Lattice constant a, by material and method

La5Sn3Br (P63/mcm): calculated: r²SCAN 9.72 Å | measured: 9.637 Å (diffraction)
NiAs-type ZrTe (P63/mmc): calculated: r²SCAN 3.763 Å; PBEsol 3.69 Å; PBE 3.747 Å | measured: 3.953 Å (NiAs type); 3.962 Å (NiAs type); 3.95 Å (NiAs type)
δ-WN (P-6m2): calculated: PBE 2.867 Å; r²SCAN 2.855 Å; LDA 2.827 Å; PBEsol 2.845 Å | measured: 2.899 Å (MoC type, hexagonal); 2.893 Å (simple hexagonal, 298 K); 2.9 Å (hP2)
L10 PtHg: calculated: PBE 3.029 Å; PBE0 3.005 Å; PBEsol 2.975 Å; vdW-DF2 3.159 Å; optB88-vdW 3.027 Å; LDA 2.952 Å; HSE06 3 Å; BEEF-vdW 3.065 Å | measured: 2.971 Å (diffraction)
Mn3ZnC (Pm-3m): calculated: PBEsol 3.783 Å; r²SCAN 3.97 Å | measured: 3.924 Å (cubic, 298 K); 3.92 Å (perovskite); 3.925 Å (cubic antiperovskite)
CdI2-type MgCl2: calculated: rVV10 3.657 Å; rev-vdW-DF2 3.63 Å; r²SCAN+D3(BJ) 3.607 Å; PBE+D3(BJ) 3.62 Å | measured: 3.641 Å (diffraction)
GdAuAl4Ge2 (R-3m): calculated: PBEsol 4.204 Å | measured: 4.212 Å
ThAs2 (P4/nmm): calculated: r²SCAN 4.106 Å | measured: 4.09 Å (Fe2As type); 4.086 Å (Cu2Sb type)
Zr2Cu (I4/mmm): calculated: LDA 3.164 Å; PBE 3.227 Å; r²SCAN 3.217 Å; PBEsol 3.185 Å | measured: 3.22 Å (X-ray powder diffraction)
BaZnSn (P63/mmc): calculated: r²SCAN 4.692 Å | measured: 4.699 Å (diffraction)
hexagonal OsB: calculated: r²SCAN 2.883 Å | measured: 2.876 Å (WC type)
B32 LiGa: calculated: PBEsol 6.151 Å; r²SCAN 6.167 Å; PBE 6.254 Å | measured: 6.195 Å; 6.22 Å (NaTl type, 300 K); 6.2 Å (NaTl type)